Computed values

With SevenNet-l3i5 (machine-learned potential), we obtain for a neutral Te antisite on the Bi site (next to 1 Se and 5 Te) in a sheet of Bi2Sb2SeTe5 (vs. pure elements, 20 atoms/cell) an energy of formation of 0.85 eV.
Calculations on a (11-20)-oriented ZnSiN2 surface (space group P3m1, no. 156) (7.6 Å thin film) with PET-MAD-S 1.6+D3(BJ) (machine-learned potential) yield a specific surface energy of 1.49 J/m2.
With PBE+D3, we obtain for Ag6AsNO8 (space group P23, no. 195) (remark: doubtful) a DOS within ~0.4 eV of EF of 0.094 states/eV per atom.
With PBE+D3(BJ), we obtain for a neutral Se antisite on the Te site in Mo2S2SeTe (space group P3m1, no. 156) (vs. pure elements, 24 atoms/cell) an energy of formation of -0.84 eV.
Calculations on Li2AgP (space group P6_3/mmc, no. 194) with PET-OMat-S (machine-learned potential) yield a ΔHf of -0.51 eV/atom.
With PBEsol, we obtain for a (110)-oriented InTe surface (space group Fm-3m, no. 225) (13.1 Å thin film) an average nearest-neighbor distance of 3.005 Å, a slab thickness d between the centres of the outermost atoms of 11.01 Å and a minimum interatomic distance of 2.971 Å.
With r2SCAN, we obtain for a (100)-oriented TiTaGe2Si2 surface (space group C2, no. 5) (10.6 Å thin film) a DOS within ~0.2 eV of EF of 0.453 states/eV per atom.
With PET-OMAD-S (machine-learned potential), we obtain for Si3Ge2Sn (space group P3m1, no. 156) a min. optical phonon freq. at Γ (imag. as negative) of 46.76 cm⁻¹.
Calculations on PtCu2 (space group P21/m) with LDA yield a DOS within ~0.2 eV of EF of 0.452 states/eV per atom.
Calculations on a sheet of PbSnO2 (space group P4mm, no. 99) (1-layer slab) with HSE06 (remark: doubtful) yield an IP of 6.28 eV.
With PET-MAD-S 1.6 (machine-learned potential), we obtain for La4Mg3Zn (space group Im-3m) an arithmetic mean of the Voigt and Reuss shear moduli of 15.28 GPa, an E_Hill of 39.90 GPa, a highest Gamma-point phonon wavenumber of the calculated cell of 206.1 cm⁻¹, a mixing enthalpy with respect to Pm-3m LaZn and Pm-3m LaMg of 26.02 meV/atom, a VRH Poisson's ratio of 0.306 and a longitudinal wave speed cL in a polycrystal of 3.392 km s⁻¹.
Calculations on a (010)-oriented Pb2STe surface (space group C2/m, no. 12) (4.4 Å thin film) with PET-OMAD-S (machine-learned potential) yield a specific surface energy of 0.23 J/m2.
With PBE, we obtain for Cd3HgMgTe5 (space group Cm) a cell length a of 8.089 Å, a lattice parameter b of 4.681 Å, a c of 19.20 Å, a crystal density of 5.537 g/cm³, an average nearest-neighbor distance of 2.852 Å and an average bond length from Mg to its 4 closest atoms of 2.828 Å.
With MACE-MPA-0 (machine-learned potential), we obtain for a (11-20)-oriented MnTiSb2 surface (space group P-3m1, no. 164) (8.0 Å thin film) a specific surface energy of 0.98 J/m2.
Calculations on Zr2TiS3Se3 (space group R3) with LDA (remark: doubtful: it includes the strain energy of another functional's geometry) yield a ΔHf of -1.52 eV/atom.
Calculations on a (100)-oriented Nb3MoCN2 surface (space group I4mm, no. 107) (4.4 Å thin film) with PBEsol yield a DOS within ~0.2 eV of EF of 0.551 states/eV per atom.
Calculations on a sheet of Mg4CaZnCl12 with PBE+D3(BJ) yield an E_vac − E_CBM of 3.15 eV.
Calculations on a (100)-oriented monoclinic NaNiO2 surface (7.5 Å thin film) with HSE03 (remark: doubtful: this k-mesh is coarse for a metal) yield an E_vac − E_CBM of 5.31 eV.
Calculations on ThIr3B2 (space group P6/mmm, no. 191) with r2SCAN yield a DOS within ~0.4 eV of EF of 0.369 states/eV per atom.
Calculations on SnPbSi2Ge4 (space group Pm) with PET-MAD-S 1.6 (machine-learned potential) yield an arithmetic mean of the Voigt and Reuss shear moduli of 30.44 GPa, an E_Hill of 77.62 GPa, a highest Gamma-point phonon wavenumber of the calculated cell of 378.6 cm⁻¹, a mixing enthalpy with respect to Amm2 SnSi3Ge4 and Amm2 SnPb3Ge4 of 46.83 meV/atom, a VRH Poisson's ratio of 0.275 and a longitudinal wave speed cL in a polycrystal of 4.250 km s⁻¹.
When YTaO4 (P2/c) is measured, the band gap is 5.1 eV (powder, absorption edge and luminescence excitation). Calculations on YTaO4 (space group Cmmm, no. 65) with HSE06 yield a calculated energy gap of 4.17 eV.
Calculations on Zn6SeSTe4 (space group C222, no. 21) with PBE yield a longitudinal wave speed cL in a polycrystal of 3.921 km s⁻¹, a polycrystalline shear wave velocity of 2.143 km s⁻¹ and a Debye temperature from elastic constants of 237.8 K.
With r2SCAN, we obtain for a (100)-oriented SnGeO4 surface (space group Cmmm, no. 65) (16.3 Å thin film) an E_vac − E_CBM of 7.29 eV.
Calculations on a neutral Sb vacancy defect (next to 3 Al and 1 Ga) in Ga2AlPSb2 (space group P3m1, no. 156) (vs. pure elements, 24 atoms/cell) with PBEsol yield an energy of formation of 2.58 eV.
With MACE-MPA-0 (machine-learned potential), we obtain for a (001)-oriented Ti2MoSi6 surface (space group C222, no. 21) (13.0 Å thin film) a specific surface energy of 1.71 J/m2.
With PBE, we obtain for a (100)-oriented Ni3Fe surface (space group Pmmn, no. 59) (8.1 Å thin film) an E_vac − EF of 4.99 eV.
With SevenNet-0+D3(BJ) (machine-learned potential), we obtain for a (0001)-oriented quartz-type GeO2 surface (5.7 Å thin film) a specific surface energy of 1.76 J/m2.
In the lab, undoped Al2O3 (θ, C2/m) shows a band gap of 7.4 eV. With HSE06@PBE, we obtain for a neutral O vacancy defect (site 2 of 3) in θ-Al2O3 (space group C2/m, no. 12) (calculated in a cell of 30 atoms) a calculated largest eigenvalue gap in the neighborhood of the Fermi level of 4.770 eV and a calculated energy gap between occupied and unoccupied states of 4.770 eV.
With r2SCAN, we obtain for a (010)-oriented Si3CSn2 surface (space group Imm2, no. 44) (11.8 Å thin film) an E_vac − EF of 4.42 eV.
Calculations on a (010)-oriented KLiAu2S2 surface (space group Amm2, no. 38) (11.7 Å thin film) with PBE (remark: doubtful: the cells may differ in a second way, such as a distortion that only some of them made, so their differences needn't come from the stated change) yield an IP of 4.46 eV.
Calculations on a (11-20)-oriented KYS2 surface (space group R-3m, no. 166) (4.1 Å thin film) with r2SCAN+D3(BJ) yield an E_vac − E_CBM of 2.00 eV.
With SevenNet-0 (machine-learned potential), we obtain for Rb2TeSe4 (space group C2/m, no. 12) a ΔHf of -0.64 eV/atom.